Compound, Space group, Case, experimental value, Theory, V/N [Å3/atom]
D022 TaAl3, I4/mmm, -, "volume 15.75 Å³/atom (293 K, diffraction)", PBE, 15.9
alpha-GeTe, -, [1-100] axis strained uniaxially by -2%, unstrained GeTe (Fm-3m): volume 27.27 Å³/atom (diffraction), PBE, 29.0
Cs2RbBiCl6, Fm-3m, -, -, PBEsol, 37.7
γ-TiAl, "P4/mmm, no. 123", -, -, PBE, 16.2
rock salt LaSe, -, -, volume 27.65 Å³/atom (diffraction), r²SCAN+rVV10, 28.1
KF, Fm-3m, -, volume 19.11 Å³/atom (diffraction), optB88-vdW, 19.0
HfTaN2, P-6m2, -, -, PET-OMat-S (machine-learned potential), 11.1
Mg3CdTe4, "P-43m, no. 215", -, -, r2SCAN, 34.1